Simulation summary

Within r2SCANh, Ga3NAs2 (space group No. 119) is found to have a volume per atom of 18.2 A^3/atom.

Within HSEsol, ReVB2 (space group No. 38) is found to have a volume per atom of 9.1 A^3/atom.

K3La3S3Te2Se (space group No. 8) was studied in HISS, where its volume per atom equals 32.8 A^3/atom.

Within r2SCAN+D3(BJ), Y3AlN4 (space group No. 160) is found to have a volume per atom of 16.2 A^3/atom.

Ba2CaTe3 (space group P-3m1) was studied in N12, where its volume per atom equals 38.6 A^3/atom.

Ba2SrRe2O8 (space group No. 166) was studied in HSE06 (remark: not the ground state), where its volume per atom equals 16.8 A^3/atom.

Within r2SCAN, Sb2GeS (space group No. 122) is found to have a volume per atom of 29.2 A^3/atom.

In the lab, unstrained TiO2 (I41/amd) shows a volume of 11.17 Å³/atom (diffraction). Within r2SCAN+D3(BJ), anatase TiO2 (space group I41/amd) (+1.5% uniaxial strain along [100]) is found to have a volume per atom of 11.4 A^3/atom.

Within r2SCAN, TiCuGaAl (space group No. 47) is found to have a volume per atom of 14.3 A^3/atom.

TaMoAuPt (space group No. 47) was studied in HSE06, where its volume per atom equals 16.0 A^3/atom.

HfW2AlN4 (space group P3m1) was studied in HSE06, where its volume per atom equals 11.9 A^3/atom.

Within HSE06, Ba4AsBiO (space group No. 107) is found to have a volume per atom of 35.6 A^3/atom.